Calculations on trigonal Ba1 Ga1 H1 Sn1 (P3m1) with DFT-PBEsol yield a compression modulus of 42 GPa.
Calculations on β-elemental tin (I41/amd) (at p = 1 GPa) with MACE-MPA-0 (machine-learned potential) yield a lowest ω_opt(Γ) (< 0 if imaginary) of 48.94 cm^-1.
Calculations on Ti (Fm-3m) (at 4 GPa) with DFT (r2SCAN) yield an EPC constant λ of 1.114 and an electron MFP at 300 K of 1.762 nm. In experiments on Ti (P63/mmc) at ambient pressure, the electron–phonon coupling constant is 0.38 (by McMillan's formula, from Tc and Debye temperature, mu* = 0.13).
With DFT (r2SCAN), we obtain for galena (lead sulphide) (Fm-3m) (biaxially strained by +1.5% in the (111) plane) a calculated E_gap of 0.6 eV. In the lab, unstrained PbS (galena, Fm-3m) shows a band gap of 0.4 eV.
With vdW-DF, we obtain for MgO (magnesia) a volume of 10 Å^3/atom. In the lab, it shows a volume of 9.35 Å³/atom (300 K, diffraction).
Calculations on rhombohedral As1 Br1 Sr2 (R-3m) with DFT-PBEsol yield a C13 of 18.71 GPa, a C33 of 41.48 GPa, a C44 of 18.50 GPa, a Hill-averaged Poisson ratio of 0.245, a speed of sound (longitudinal, polycrystalline) of 3.597 km/s and a shear sound speed (polycrystalline) of 2.091 km/s.
With DFT (r2SCAN), we obtain for hexagonal diamond elemental silicon (P63/mmc) (biaxially strained by -3% in the (10-10) plane) a strain energy per atom of 27.27 meV atom⁻¹ and an average in-plane normal stress (+ tensile, − compressive) of -7.522 GPa.
Calculations on hexagonal Cu1 Pt1 (P-6m2) with DFT-PBEsol yield a lowest ω_opt(Γ) (< 0 if imaginary) of 98.51 cm^-1, an ab-plane electron-phonon resistivity at 300 K of 3.517 uOhm cm, a ρph(300 K) along c of 7.162 uOhm cm, an EPC constant λ of 0.178 and an electron MFP at 300 K of 19.88 nm.
Calculations on hexagonal close-packed yttrium with DFT-PBEsol yield a volume of 31 Å^3/atom. In experiments on it, the volume is 33.01 Å³/atom (diffraction).
With DFT-PBE, we obtain for rock-salt NbC (Fm-3m) a N(E) within ~0.4 eV of EF of 0.357 states/eV per atom.
Calculations on tetragonal ordered AlAs0.5Sb0.5 (P-4m2) with revPBE yield a hole effective mass mh* harmonically averaged over directions of 0.202 m0.
Calculations on trigonal Al1 In1 N3 Sc1 (P3m1) with PET-OMAD-S (machine-learned potential) yield a polycrystalline shear modulus in the Voigt-Reuss-Hill approximation of 119.5 GPa, a Hill Young's modulus EH of 301.2 GPa, a C11 of 388.1 GPa, a C12 of 135.9 GPa, a C13 of 101.8 GPa and a C33 of 429.7 GPa.